First-principles data

trisodium orthoborate (Na3BO3) in P21/c by GGA-PBEsol → magnetic moment 0.00 μ_B/atom
manganese metatitanate (MnTiO3) in Pnma by r²SCAN → maximum on-site magnetic moment 4.09 Bohr magnetons, Js 0.00 T, E(lowest non-FM order) − E(FM) -33 meV per magnetic atom [experiment: MnTiO3 (R-3): ordered moment = 4.6 μB (for Mn, neutron diffraction)]
BaMg2Cd2 in I4/mmm by GGA-PBEsol → theoretical density 4.81 g/cm^3, total DOS at the Fermi energy 0.70 per eV per atom
Ti6AuBi in Pm-3 by anisotropic Eliashberg theory in PBEsol → anisotropic Eliashberg Tc 0.3 K
ZnGeSbP in Pna21 by r2SCAN+rVV10 → highest hole effective mass in any crystal direction 0.63 m₀, energy separation to the next band at the valence band maximum 0.02 eV, minimum energy separation to the next conduction band for states near the CBM 0.14 eV, minimum splitting between the top two valence bands near the VBM 0.01 eV, energy separation between the CBM and the opposite-spin conduction band edge 0.00 eV, absolute VBM offset between spin channels 0.00 eV
K2LuSbSe4 in P2/m by r2SCAN+rVV10 → average volume per atom 28.1 Å3/atom
Tl2ReNCl4 in P4mm by rev-vdW-DF2 → magnetic moment 0.00 μ_B/atom
wurtzite beryllium monoxide by HSE → theoretical VBM–CBM gap 9.58 eV [experiment: band gap = 10.6 eV (wurtzite)]
Na2Pb2Te3 in R-3m by r²SCAN → average volume per atom 33.5 Å3/atom
KAcPo2 in P-3m1 by r²SCAN → r2SCAN electronic dielectric constant 5.93
Tl2TiO3 in Cmcm by r²SCAN → magnetic moment 0.00 μ_B/atom
PbYBiSe4 in P2/m by HSE → theoretical direct band gap 0.93 eV
PdSb6 in R-3 by r²SCAN → average volume per atom 26.6 Å3/atom
TlSbP2Se6 in P21 by HSE06 with spin-orbit coupling → HSE06 band gap including spin-orbit coupling 1.93 eV, spin splitting at the top of the valence band with the HSE06 hybrid functional 28 meV, HSE06 Rashba coefficient αR at the VBM 0.22 eV Å, uniaxial share of the spin texture around the valence band maximum, calculated with HSE06 97 %, HSE06 overall share of valence-band-edge spins along a single axis 97 %, CB-edge spin splitting Δc from HSE06 158 meV [experiment: band gap = 1.68 eV (powder, diffuse reflectance)]
A15 Mo3Sn in Pm-3n by r²SCAN → magnetic moment 0.00 μ_B/atom
silver fluosilicate (Ag2SiF6) in Fm-3m by HSE → theoretical VBM–CBM gap 4.55 eV
CsNaHg2P2 in Ibam by r²SCAN → theoretical density 5.33 g/cm^3, E_compound − E_competing phases 100 meV per atom, E_coh per atom 1.90 eV/atom
indium oxide chloride (InOCl) in Pmmn by HSE06+D3 → average volume per atom 19.0 Å3/atom
SrBi in Cmcm by r²SCAN → average volume per atom 37.2 Å3/atom
SrAgSn in P63/mmc by r2SCAN+rVV10 → formation energy -0.52 eV/atom
TaCuB4 in Amm2 by r²SCAN → formation energy -0.27 eV/atom
Zr2CN in R-3m by LDA → spin-fluctuation repulsion parameter μₛ 0.03
rutile MnF2 in P42/mnm by r2SCAN+U → frequency of the highest optical mode at q = 0 neglecting LO–TO splitting 475 1/cm [experiment: highest zone-centre phonon = 480.5 cm⁻¹ (rutile, antiferromagnetic, 5 K, Raman scattering)]
ThBeGe in P63/mmc by r2SCAN+rVV10 → theoretical density 8.95 g/cm^3, E_compound − E_competing phases -98 meV per atom, E_coh per atom 5.49 eV/atom, total DOS at the Fermi energy 0.18 per eV per atom